Calculated properties

Q: What does the RPA on the volume (on r²SCAN's orbitals) give for Li₂BiTe₃ [P1̄]?
A: The V_0 (RPA) is 29.76 Å³/atom.

Q: What does the RPA on the volume (on r²SCAN's orbitals) give for Ag₂MgSiS₄ [I4̄2m]?
A: The V_0 (RPA) is 21.60 Å³/atom.

Task: estimate the the RPA on the volume (on r²SCAN's orbitals) result for Cu₂MgGeTe₄ [I4̄2m].
Answer: V_0 (RPA) 28.38 Å³/atom

Task: estimate the the RPA on the volume (on r²SCAN's orbitals) result for YCuSi [P6₃/mmc].
Answer: V_0 (RPA) 18.38 Å³/atom
Experimentally, it has a volume of 18.49 Å³/atom (diffraction).

Task: estimate the the RPA on the volume (on r²SCAN's orbitals) result for Be(OH)₂ [P2₁2₁2₁].
Answer: V_0 (RPA) 7.49 Å³/atom
As measured, Be(OH)2 (P212121) has a volume of 7.36 Å³/atom (50 K, diffraction).

Task: estimate the the RPA on the volume (on r²SCAN's orbitals) result for ordered Rb₀.₅Li₀.₅Br [Cmcm].
Answer: V_0 (RPA) 30.35 Å³/atom
As measured, Rb0.5Li0.5Br (Cmcm) has a volume of 31.56 Å³/atom (diffraction).

Task: estimate the the RPA on the volume (on r²SCAN's orbitals) result for tetragonal BaWO₄.
Answer: V_0 (RPA) 16.75 Å³/atom

Task: estimate the the RPA on the volume (on r²SCAN's orbitals) result for NbFeSb [F-43m].
Answer: V_0 (RPA) 17.45 Å³/atom

Task: estimate the the RPA on the volume (on r²SCAN's orbitals) result for Ba₃Ga(BO₃)₃ [R3̄].
Answer: V_0 (RPA) 13.06 Å³/atom

Q: What does the RPA on the volume (on r²SCAN's orbitals) give for gamma-AlO(OH) [Cmc2₁]?
A: The V_0 (RPA) is 8.24 Å³/atom.
As measured, it has a volume of 8.16 Å³/atom (diffraction).

Q: What does the RPA on the volume (on r²SCAN's orbitals) give for Ca₂(Se₂O₅)(SeO₃) [P1̄]?
A: The V_0 (RPA) is 14.95 Å³/atom.

Q: What does the RPA on the volume (on r²SCAN's orbitals) give for scheelite HfGeO₄?
A: The V_0 (RPA) is 10.23 Å³/atom.
When it is measured, the volume is 10.34 Å³/atom (diffraction).

Task: estimate the the RPA on the volume (on r²SCAN's orbitals) result for CrB-type ZrSi.
Answer: V_0 (RPA) 17.48 Å³/atom
As measured, ZrSi (Cmcm) has a volume of 17.49 Å³/atom (diffraction).

Task: estimate the the RPA on the volume (on r²SCAN's orbitals) result for LiCaAsO₄ [Pnma].
Answer: V_0 (RPA) 12.95 Å³/atom

Q: What does the RPA on the volume (on r²SCAN's orbitals) give for NaYCl₄ [P1̄]?
A: The V_0 (RPA) is 23.34 Å³/atom.

Task: estimate the the RPA on the volume (on r²SCAN's orbitals) result for LiRh [P6̄m2].
Answer: V_0 (RPA) 13.20 Å³/atom

Q: What does the RPA on the volume (on r²SCAN's orbitals) give for Pt₂HfSi [Cmcm]?
A: The V_0 (RPA) is 15.83 Å³/atom.

Q: What does the RPA on the volume (on r²SCAN's orbitals) give for La₂CoH₆ [Fm3̄m]?
A: The V_0 (RPA) is 10.78 Å³/atom.

Q: What does the RPA on the volume (on PBEsol's orbitals) give for NaBO₂ [R3̄c]?
A: The V_0 (RPA) is 10.86 Å³/atom.
Experiment gives NaBO2 (R-3c) a volume of 11.08 Å³/atom (diffraction).

Task: estimate the the RPA on the volume (on r²SCAN's orbitals) result for scheelite SrWO4 [I41/a].
Answer: V_0 (RPA) 14.59 Å³/atom

Q: What does the RPA on the volume (on r²SCAN's orbitals) give for ZrFe₄Al [F4̄3m]?
A: The V_0 (RPA) is 13.62 Å³/atom.

Q: What does the RPA on the volume (on r²SCAN's orbitals) give for LaNi₂H₆ [P6/mmm]?
A: The V_0 (RPA) is 8.16 Å³/atom.

Q: What does the RPA on the volume (on r²SCAN's orbitals) give for RbAg₃Te₂ [C2/m]?
A: The V_0 (RPA) is 28.06 Å³/atom.
Experimentally, it has a volume of 28.47 Å³/atom (diffraction).

Q: What does the RPA on the volume (on PBEsol's orbitals) give for K4NaCl5 [R-3m]?
A: The V_0 (RPA) is 28.94 Å³/atom.

Q: What does the RPA on the volume (on r²SCAN's orbitals) give for HfTi3 [P63/mmc]?
A: The V_0 (RPA) is 18.79 Å³/atom.

Q: What does the RPA on the volume (on r²SCAN's orbitals) give for AgAlSnTe4 [I-4]?
A: The V_0 (RPA) is 32.86 Å³/atom.

Q: What does the RPA on the volume (on r²SCAN's orbitals) give for LiAs [P21/c]?
A: The V_0 (RPA) is 17.89 Å³/atom.
When it is measured, the volume is 18.01 Å³/atom (diffraction).

Task: estimate the the RPA on the volume (on r²SCAN's orbitals) result for Mg3V2O8 [Cmce].
Answer: V_0 (RPA) 11.07 Å³/atom

Task: estimate the the RPA on the volume (on r²SCAN's orbitals) result for ThPt₂ [I4/mmm].
Answer: V_0 (RPA) 20.92 Å³/atom

Q: What does the RPA on the volume (on r²SCAN's orbitals) give for potassium struvite (KMgPO₄·6H₂O)?
A: The V_0 (RPA) is 9.35 Å³/atom.
In the lab, it shows a volume of 9.47 Å³/atom (diffraction).

Q: What does the RPA on the volume (on r²SCAN's orbitals) give for Cu₂SiTe₃ [Cc]?
A: The V_0 (RPA) is 25.78 Å³/atom.

Q: What does the RPA on the volume (on r²SCAN's orbitals) give for Mg₃O(OH)₄ [P3̄m1]?
A: The V_0 (RPA) is 8.35 Å³/atom.